crystal, space group, case, measured, theory, remark, result
Ge5Sn3, Amm2, -, -, RPBE, -, density of states within about 0.4 eV of the Fermi level 0.098 states/eV per atom
AlGaIn4N6(010) slab, Cm, 5.1 Å thin film, -, r2SCAN, -, electron affinity 4.38 eV
niobium disilicide (NbSi2), P3212, "neutral interstitial O, supercell of 27 atoms, under niobium-rich conditions", -, PBE, doubtful: it includes the strain energy of another functional's geometry, defect formation energy 0.13 eV
Co2NiSi6, P-3m1, "Ge substitutional on Si (next to 3 Co, 1 Ni and 6 Si), x_Ge = 16.7%", -, r2SCAN, -, density of states within about 0.4 eV of the Fermi level 0.216 states/eV per atom
Al4AsP3, Amm2, "neutral missing P atom (site 1 of 2), vs. pure elements, 32 atoms/cell", -, r2SCAN, -, defect formation energy 4.64 eV
AlAs2AuLi2(11-20) slab, R3m, 6.4 Å thin film, -, RPBE, -, ionization energy 4.02 eV
nickel (Ni), -, -, volume 10.94 Å³/atom (diffraction), PBEsol, -, volume 10.4 Å³/atom
HfTiSi2, Pmn21, "(010) surface, 19.9 Å film", -, PBEsol, -, mean distance to the nearest neighbour 2.497 Å; distance between the film's outermost nuclei 18.33 Å; shortest distance between two atoms 2.389 Å
fluorite-type CoSi2, Fm-3m, -, formation enthalpy -24.6 kcal/mol (298 K), PBEsol, doubtful: it includes the strain energy of another functional's geometry, energy of formation -0.58 eV/atom
chromium antimonide (CrSb), -, "(10-10) film, approx. thickness 10 Å, Ge instead of the outermost Sb", -, PBE, -, density of states within about 0.2 eV of the Fermi level 0.635 states/eV per atom; spin polarisation near the Fermi level 7.02 %; largest spin moment on one atom 2.835 μB
CuLiNbZr(010) slab, Pmm2, 15.2 Å thin film, -, r2SCAN, doubtful: it includes the strain energy of another functional's geometry, surface energy 1.43 J/m2
GeSiTi(110) slab, F222, 4.2 Å thin film, -, r2SCAN, -, surface energy 1.70 J/m2
Ba2O6TiZr, P4mm, "Hf substitutional on Zr, sublattice concentration 1/4", -, PBE, -, lattice constant a 5.806 Å; lattice constant c 4.240 Å; mean distance from the doped site to its 6 nearest neighbours 2.104 Å; change in volume per atom -0.353 %
3R-copper indium oxide(11-20) slab, -, 10.1 Å thin film, -, PW91, -, calculated smallest direct gap 0.216 eV
N3Sc2Y(10-10) slab, P-3m1, 8.5 Å thin film, -, LDA, doubtful: it includes the strain energy of another functional's geometry, surface energy 3.29 J/m2
α-MoO3, Pnma, "sheet, 1 layer", MoO3 (Pnma): electron affinity 6.4 eV, vdW-DF-cx, -, electron affinity 6.74 eV
Ge4SiSn3, P-43m, -, -, r2SCAN, -, energy of formation 0.06 eV/atom
δ-tungsten mononitride(11-20) slab, -, 8.6 Å thin film, WN (phase not stated): work function 5 eV (capacitor top electrode material), PBE, -, work function 4.48 eV
lead sulfite (PbSO3), -, sheet, -, r2SCAN, -, energy of formation -1.26 eV/atom
ORbSY, Pmm2, "P substitutional on S, sublattice concentration 1/8", -, PBE, -, net spin moment of the cell 1 μB; largest spin moment on one atom 0.769 μB
lanthanum nickel carbide (LaNiC2), -, "(010) film, thickness ≈ 9 Å, indices referred to the ordered cell, Si substituted for the outermost C", -, r2SCAN, -, work function 4.21 eV
B3 magnesium oxide, -, -, MgO (Fm-3m): formation enthalpy -601.6 kJ/mol, revPBE, doubtful: it includes the strain energy of another functional's geometry, energy of formation -2.43 eV/atom
Hf2Se3Te3Zr, P3m1, "Sn substitutional on Hf (site 2 of 2), sublattice concentration 1/8", -, LDA, doubtful: it includes the strain energy of another functional's geometry, substitution energy 2.99 eV
mercury selenide (HgSe), -, "(110) film, approx. thickness 9 Å, Te instead of the outermost Se", -, HSE06, -, calculated band gap 1.18 eV